TaIrSi2 [Pmn21], biaxial ε∥ = -1.5%, (001) plane; PET-OMat-S (machine-learned potential); strain energy: 7.015 meV atom⁻¹; mean in-plane stress σ∥ (positive = tensile): -5.262 GPa
CoTiNiAl [Pmmm]; PBEsol; density of states N(E) averaged over approximately EF ± 0.2 eV: 0.778 states/eV per atom; mean Fermi velocity ⟨vF⟩: 3.376 10⁵ m/s; direction-averaged ωp: 4.673 eV; directionally averaged resistivity–mean free path product: 8.705 10⁻¹⁶ Ω m²
BaSnS3 [P63/mmc]; PET-OMAD-S (machine-learned potential); volume per atom: 25.2 A^3/atom
CdHgSSe [P3m1]; Stillinger-Weber (force field); volume per atom: 26.4 A^3/atom
LaIr3 [R-3m], +3% uniaxial strain along [1-100]; PBEsol; volume per atom: 18.3 A^3/atom
YAlN2 [P-6m2]; PBE; electron effective mass m*: 0.11 m_0
Ni3Bi2S2 [C2/m]; PBE; density of states N(E) averaged over approximately EF ± 0.4 eV: 0.388 states/eV per atom
W2MoSi6 [C222], biaxial ε∥ = +2%, (001) plane; HSE06; computed energy band gap: 0.29 eV
W3MoS8 [Imm2]; SCAN; computed energy band gap: 1.08 eV [experiment: Mo0.25W0.75S2 (alloy, P63/mmc): band gap 2.27 eV (1 layer, 300 K, scanning tunnelling spectroscopy)]
YScN2 [P3m1], +1% axial strain in the [0001] direction; PET-MAD-S 1.6 (machine-learned potential); strain energy: 1.395 meV atom⁻¹; uniaxial stress (tension positive): 3.383 GPa
In2Ga2AsBi3 [R3m]; PBE+D3(BJ); bulk modulus B0: 41 GPa
Zn2STe [P3m1]; HSE06@PBE; computed direct band gap: 1.012 eV
HoOs2Sn2 [I4/mmm]; r²SCAN+rVV10; computed energy band gap: 0.00 eV
ZrCo2 [Fd-3m]; LDA; density of states N(E) averaged over approximately EF ± 0.2 eV: 1.167 states/eV per atom
OI-hafnia; r2SCAN (remark: doubtful: it includes the strain energy of another functional's geometry); formation energy from the elements: -3.92 eV/atom [experiment: HfO2 (phase not stated): formation enthalpy -271.5 kcal/mol (298 K)]
ZrVN2 [P4/mmm]; PET-OMat-S (machine-learned potential); GH: 135.2 GPa; E_VRH: 341.6 GPa; elastic stiffness c11: 410.6 GPa; elastic stiffness c12: 202.0 GPa; elastic stiffness c13: 105.9 GPa; elastic stiffness c33: 515.0 GPa
CaLi9Co2 [P6/mmm]; PBE; density of states N(E) averaged over approximately EF ± 0.4 eV: 0.706 states/eV per atom; spin polarisation of the electronic states near the Fermi level: -38.33 %; largest on-site spin moment: 1.332 μ_B
CuNi2O4 [Fd-3m], biaxial ε∥ = +1.6%, (001) plane; PBEsol; computed energy band gap: 0.00 eV
Cs2AgInBr6 [P4/mmm], on the lattice of Cs2AgBiBr6; PBEsol; nearest-neighbor distance averaged over all atoms: 2.949 angstrom; mean distance between the indium site and the 6 closest atoms: 2.750 angstrom
copper metasilicate (CuSiO3) [Pmn21]; PBE+D3(BJ); unit cell dimension a: 2.847 angstrom; c lattice constant: 9.566 angstrom; calculated density: 3.804 g cm⁻³; nearest-neighbor distance averaged over all atoms: 1.667 angstrom; minimum first-shell distance around Cu: 1.804 angstrom; longest Cu–neighbour distance in the first coordination sphere: 1.860 angstrom
indium monotelluride (InTe), two-dimensional crystal, constrained to the InSe lattice; HSE06; computed direct band gap: 2.542 eV
PdNi3 [Fm-3m]; EAM (force field); volume per atom: 12.4 A^3/atom
GeSb2STe3, two-dimensional crystal, uniaxial strain of -1.5% in the sheet plane, transverse to the shortest primitive vector; PBEsol (remark: doubtful); electron effective mass m*: 0.25 m_0
PbSb2O6-type CaSb2O6 [P-31m]; PBEsol (remark: without LO-TO splitting); highest Γ-point phonon frequency: 648 cm^-1
TiW2Ge3Si3 [Cm]; PBE (remark: doubtful: it includes the strain energy of another functional's geometry); formation energy from the elements: -0.19 eV/atom
ZrSn4S8Se2 [P3m1], biaxial ε∥ = +1.5%, (0001) plane; LDA; electron effective mass m*: 0.54 m_0
In3AlO6 [R3], biaxial ε∥ = -2.4%, (0001) plane; PBEsol; strain energy: 16.04 meV atom⁻¹; mean in-plane stress σ∥ (positive = tensile): -9.443 GPa
MnSe2O6 [P21/c]; r2SCAN (remark: doubtful); electron effective mass m*: 1.22 m_0
L12 TiNi3; r2SCAN; volume per atom: 11.4 A^3/atom [experiment: TiNi3 (P63/mmc): volume 11.67 Å³/atom (diffraction)]
CuGaS2 [P3m1], -1% biaxial strain in the (10-10) plane; LDA (remark: doubtful: the average over energy may be far from the value at the Fermi level itself, and can even change the other way); density of states N(E) averaged over approximately EF ± 0.2 eV: 0.150 states/eV per atom
CeLaSb2Te2 [P4mm], -0.5% axial strain in the [100] direction; PBEsol; volume per atom: 29.0 A^3/atom
Ca3Hg3As2P [P-6]; PET-OMat-S (machine-learned potential); volume per atom: 24.1 A^3/atom